First-principles data

| Crystal | Symmetry | Theory | Mean atomic volume [Å³ per atom] | observed |
|---|---|---|---|---|
| B1 LaP | - | r²SCAN+D4 | 28 | volume = 27.34 Å³/atom (diffraction) |
| C16 Zr2Ni | - | MACE-MPA-0 (a learned potential that was trained on PBE), at its own relaxed structure and not DFT's | 19 | volume = 18.47 Å³/atom (diffraction) |
| PbO | P4/nmm | r²SCAN0 | 21 | volume = 19.84 Å³/atom (diffraction) |
| orthorhombic Sb2Se3 | - | PET-OMATPES (a learned potential that was trained on r²SCAN), at its own relaxed structure and not DFT's | 29 | volume = 26.92 Å³/atom (diffraction) |
| Cs-I | - | MS2 | 121 | volume = 111.66 Å³/atom (78 K, diffraction) |
| B1 CaS | - | revPBE+D3 | 22 | volume = 23.03 Å³/atom (diffraction) |
| phenacite (Be2SiO4) | - | DFT (LDA) | 9 | volume = 8.82 Å³/atom (diffraction) |
| CuMnO2 | C2/m | PBE0 | 12 | volume = 11.38 Å³/atom (diffraction) |
| corundum-type V2O3 | - | optB88-vdW | 10 | volume = 9.88 Å³/atom (diffraction) |
| NaInSe2 | R-3m | DFT (r2SCAN) | 24 | volume = 23.79 Å³/atom (diffraction) |
| beta-Ge3N4 | - | r²SCAN0 | 12 | - |
| calcite-type NiCO3 | - | DFT (LDA) | 8 | volume = 8.98 Å³/atom (diffraction) |